Within HSE06, as a correction to r2SCAN, a (010)-oriented M'-TaYO₄ surface (P2/c, monoclinic) (against: SiC) is found to have a HSE06 ionisation potential (IP) of 8.67 eV and a HSE06 electron affinity of 2.90 eV.
Within HSE06, as a correction to r2SCAN+rVV10, a (010)-oriented orthorhombic Cd₅S₅HCl surface (Pmn2₁, orthorhombic) is found to have a HSE06 ionisation potential (IP) of 8.13 eV and an EA (HSE06, most stable surface) of 5.71 eV.
a (0001)-oriented trigonal HgSb₂O₆ surface (P3̄1m, trigonal) was studied in HSE06, as a correction to r2SCAN+rVV10, where its HSE06 ionisation potential (IP) equals 8.18 eV and its EA (HSE06, most stable surface) equals 6.01 eV.
The (121) surface of NdGaO3 (Pnma) (against: InP) was studied in HSE06, as a correction to r2SCAN (remark: about 0.6 eV less on a face of like energy; 4f levels left out), where its HSE06 ionisation potential (IP) equals 7.82 eV and its HSE06 electron affinity equals 2.27 eV.
a (010)-oriented orthorhombic CuK₂P surface (Cmcm, orthorhombic) was studied in HSE06, as a correction to r2SCAN+rVV10, where its HSE06 ionisation potential (IP) equals 3.07 eV and its HSE06 electron affinity equals 1.18 eV.
Within HSE06, as a correction to r2SCAN, a (011)-oriented orthorhombic GdBO₃ surface (Pnma, orthorhombic) (against: SiC) (remark: about 1.0 eV more on a face of like energy; the crystal distorts in a learned potential) is found to have a HSE06 ionisation potential (IP) of 6.74 eV and a HSE06 electron affinity of 0.22 eV.
Within HSE06, as a correction to r2SCAN+rVV10, a (010)-oriented orthorhombic NbRbTeO₆ surface (Imma, orthorhombic) is found to have a HSE06 ionisation potential (IP) of 7.66 eV.
Within HSE06, as a correction to r2SCAN+rVV10, a (100)-oriented triclinic Bi₃AsO₆ surface (P1̄, triclinic) (against: water) is found to have a HSE06 ionisation potential (IP) of 5.82 eV and a HSE06 electron affinity of 2.44 eV.
a (010)-oriented monoclinic HfNiLa₂O₆ surface (P2₁/c, monoclinic) (against: GaAs) was studied in HSE06, as a correction to r2SCAN+U (remark: about 1.1 eV less on a face of like energy), where its HSE06 ionisation potential (IP) equals 6.52 eV and its HSE06 electron affinity equals 1.00 eV.
The (010) surface of Bi2ZnTiMoO9 (Cm) was studied in HSE06, as a correction to r2SCAN+rVV10, where its HSE06 ionisation potential (IP) equals 9.80 eV and its EA (HSE06, most stable surface) equals 7.12 eV.
The (001) surface of Cs2Li2Cu2Te3 (I-4m2) (atoms: as cut) was studied in HSE06, as a correction to r2SCAN+rVV10, where its HSE06 ionisation potential (IP) equals 1.59 eV and its HSE06 electron affinity equals -0.16 eV.
Within HSE06, as a correction to r2SCAN, the (001) surface of ReSb5O12(SO4)4 (P-1) is found to have a HSE06 ionisation potential (IP) of 10.42 eV and a HSE06 electron affinity of 7.43 eV.
Within HSE06, as a correction to r2SCAN+rVV10, a (010)-oriented orthorhombic Zn₂AsI surface (Pna2₁, orthorhombic) (against: water) is found to have a HSE06 ionisation potential (IP) of 5.75 eV and a HSE06 electron affinity of 3.43 eV.
a (001)-oriented monoclinic In₂Te₅ surface (Cc, monoclinic) was studied in HSE06, as a correction to r2SCAN+rVV10, where its HSE06 ionisation potential (IP) equals 5.16 eV and its EA (HSE06, most stable surface) equals 3.74 eV.
a (100)-oriented monoclinic TlCd₃O₅H₄F₃ surface (P2₁, monoclinic) was studied in HSE06, as a correction to r2SCAN+rVV10 (remark: about 1.0 eV less on a face of like energy), where its HSE06 ionisation potential (IP) equals 7.93 eV and its EA (HSE06, most stable surface) equals 5.26 eV.
Within HSE06, as a correction to r2SCAN+rVV10, a (101)-oriented monoclinic SnSO₄F₂ surface (P2₁/c, monoclinic) (remark: about 0.7 eV less on a face of like energy) is found to have a HSE06 ionisation potential (IP) of 11.89 eV and an EA (HSE06, most stable surface) of 5.92 eV.
a (110)-oriented cubic BiGa₈As₇ surface (F4̄3m, cubic) was studied in HSE06, as a correction to r2SCAN+rVV10, where its HSE06 ionisation potential (IP) equals 4.90 eV and its HSE06 electron affinity equals 4.25 eV.
a (110)-oriented orthorhombic Ga₂InZnAs₃Te surface (Cmc2₁, orthorhombic) (against: TiO2) was studied in HSE06, as a correction to r2SCAN, where its HSE06 ionisation potential (IP) equals 5.15 eV and its HSE06 electron affinity equals 4.05 eV.
a (100)-oriented monoclinic CdCu₂SiSe₂S₂ surface (C2, monoclinic) was studied in HSE06, as a correction to r2SCAN+rVV10, where its HSE06 ionisation potential (IP) equals 5.44 eV and its HSE06 electron affinity equals 3.53 eV.
Within HSE06, as a correction to r2SCAN+rVV10, the (010) surface of GaOCl (Pca21) (against: GaAs) is found to have a HSE06 ionisation potential (IP) of 8.98 eV and a HSE06 electron affinity of 4.80 eV.
a (0001)-oriented trigonal CaLiTeI surface (P3̄m1, trigonal) (against: InP) was studied in HSE06, as a correction to r2SCAN+rVV10, where its HSE06 ionisation potential (IP) equals 6.46 eV and its HSE06 electron affinity equals 2.85 eV.
Within HSE06, as a correction to r2SCAN+rVV10, a (100)-oriented orthorhombic MnGeO₄ surface (Pnma, orthorhombic) is found to have a HSE06 ionisation potential (IP) of 9.45 eV and a HSE06 electron affinity of 6.11 eV.
a (110)-oriented tetragonal Zn₂SiO₄ surface (I4̄2d, tetragonal) was studied in HSE06, as a correction to r2SCAN+rVV10 (remark: about 1.3 eV less on a face of like energy), where its HSE06 ionisation potential (IP) equals 9.02 eV and its EA (HSE06, most stable surface) equals 4.23 eV.
Within HSE06, as a correction to r2SCAN+rVV10, a (011̄)-oriented triclinic Bi₂O₈Se₂ surface (P1̄, triclinic) is found to have a HSE06 ionisation potential (IP) of 7.35 eV and an EA (HSE06, most stable surface) of 3.20 eV.
As measured, K2CsSb (Fm-3m) has an ionisation energy of 1.93 eV (film, photoemission spectral response). As measured, K2CsSb (cubic, Fm-3m) has an electron affinity of 1.1 eV (p-type). Within HSE06, as a correction to r2SCAN+rVV10, a (110)-oriented cubic K₂CsSb surface is found to have a HSE06 ionisation potential (IP) of 3.10 eV and a HSE06 electron affinity of 1.07 eV.
When SiC (6H, P63mc) is measured, the electron affinity is 3.8 eV. When SiC (cubic, F-43m) is measured, the ionisation energy is 7 eV (photoemission threshold). a (101̄0)-oriented 2H-SiC surface (P6₃mc, hexagonal) was studied in HSE06, as a correction to r2SCAN+rVV10, where its HSE06 ionisation potential (IP) equals 6.13 eV and its EA (HSE06, most stable surface) equals 2.98 eV.
Within HSE06, with the vacuum from r2SCAN+rVV10, the (100) surface of WMoS4 (Amm2) is found to have a HSE06 ionisation potential (IP) of 5.62 eV and a HSE06 electron affinity of 4.16 eV.
Within HSE06, as a correction to r2SCAN+rVV10, a (0001)-oriented rhombohedral PuB₆O₁₂ surface (R3̄, rhombohedral) is found to have a HSE06 ionisation potential (IP) of 8.51 eV and an EA (HSE06, most stable surface) of 6.05 eV.
a (010)-oriented diaspore-type GaO₂H surface (against: InP) was studied in HSE06, as a correction to r2SCAN+rVV10, where its HSE06 ionisation potential (IP) equals 8.65 eV and its HSE06 electron affinity equals 3.42 eV.
a (213̄1)-oriented beta-TeO₃ surface was studied in HSE06, as a correction to r2SCAN+rVV10 (remark: about 2.5 eV more on a face of like energy), where its HSE06 ionisation potential (IP) equals 8.56 eV and its EA (HSE06, most stable surface) equals 5.48 eV.
a (100)-oriented monoclinic Mg₃Mn₂C₅N₁₀ surface (C2/m, monoclinic) (against: CdTe) was studied in HSE06, as a correction to r2SCAN+rVV10, where its HSE06 ionisation potential (IP) equals 5.35 eV and its HSE06 electron affinity equals 1.56 eV.
Within HSE06, as a correction to r2SCAN+rVV10, a (0001)-oriented rhombohedral YTlS₂ surface (R3̄m, rhombohedral) is found to have a HSE06 ionisation potential (IP) of 4.16 eV and an EA (HSE06, most stable surface) of 2.17 eV.